Calculated properties

monoclinic Ag2 Ca2 Mn1 Ni7 (Pm) | DFT-HSE06 (remark: doubtful) | cell volume per atom: 15.6 Å3/atom
Lu2TeS (R-3m) | DFT-r2SCAN | cell volume per atom: 23.2 Å3/atom
rhombohedral potassium cyanide (R3m), at 5 GPa | DFT-r2SCAN | cell volume per atom: 16.3 Å3/atom
Pt5Ag4 (I4/mmm) | PET-OMat-S (machine-learned potential) | cell volume per atom: 16.3 Å3/atom
monoclinic Cu1 Ga2 In2 O8 Zn1 (Pm), +2% uniaxial strain along [010] | DFT-PBEsol | cell volume per atom: 11.7 Å3/atom
tetragonal Ba1 Ca2 N1 P1 (P4/mmm) | DFT-PBEsol | cell volume per atom: 24.0 Å3/atom
tetragonal Mn5 Te4 (I4/m), no spin | DFT-r2SCAN | cell volume per atom: 18.0 Å3/atom
tetragonal ordered InSb0.5As0.5 (P-4m2), -0.5% uniaxial strain along [110] | DFT-PBEsol | cell volume per atom: 31.4 Å3/atom
triclinic C9H8INO2S (P-1) | rVV10 | cell volume per atom: 11.8 Å3/atom; vs expt.: volume 12.69 Å³/atom (298 K, diffraction)
cubic CmPt2 (Fd-3m) | DFT-PBEsol | cell volume per atom: 18.5 Å3/atom
orthorhombic Ag2 Cs2 Mg1 S4 Zn1 (C222) | DFT-PBEsol | cell volume per atom: 25.9 Å3/atom
orthorhombic B4 Ta3 (Immm), +0.75% uniaxial strain along [001] | DFT-PBEsol | cell volume per atom: 10.3 Å3/atom; vs expt.: unstrained B4 Ta3 (Immm): volume 10.30 Å³/atom (diffraction)
hexagonal Au2 Nb1 (P6/mmm) | rev-vdW-DF2 | cell volume per atom: 17.3 Å3/atom; vs expt.: volume 16.89 Å³/atom (diffraction)
W6IrRh (Pm-3) | DFT-PBEsol | cell volume per atom: 15.3 Å3/atom
Ga5AlN4As2 (Cm) | DFT (LDA) | cell volume per atom: 14.1 Å3/atom
Rb3TcH6 (Fm-3m) | DFT-r2SCAN | cell volume per atom: 17.5 Å3/atom
K2SnI6 (P4/mnc) | DFT-PBEsol | cell volume per atom: 39.8 Å3/atom
cubic Cs2 F6 N1 Na1 (Fm-3m) | r2SCAN+D4+SOC | cell volume per atom: 15.6 Å3/atom
anatase-type tin dioxide | r2SCAN+rVV10 | cell volume per atom: 13.5 Å3/atom; vs expt.: SnO2 (P42/mnm): volume 11.91 Å³/atom (diffraction)
C8H21NO4Se (P-1) | rVV10 | cell volume per atom: 8.3 Å3/atom
CaGa4O7 (C2/c), +1.6% uniaxial strain along [100] | MACE-MPA-0 (machine-learned potential) | cell volume per atom: 14.2 Å3/atom; vs expt.: unstrained CaGa4O7 (C2/c): volume 13.36 Å³/atom (diffraction)
monoclinic C6 Cl2 N4 S2 (P2_1/c), at 4 GPa | r2SCAN+D3(BJ) | cell volume per atom: 13.1 Å3/atom; vs expt.: C6 Cl2 N4 S2 (P21/c) at ambient pressure: volume 15.53 Å³/atom (293 K, diffraction)
zinc-blende tantalum carbide | DFT-PBEsol | cell volume per atom: 13.8 Å3/atom; vs expt.: TaC (Fm-3m): volume 11.04 Å³/atom (diffraction)
tetragonal Pb1 Se3 Sn1 Zn1 (I4mm), at 4 GPa | DFT-r2SCAN | cell volume per atom: 24.2 Å3/atom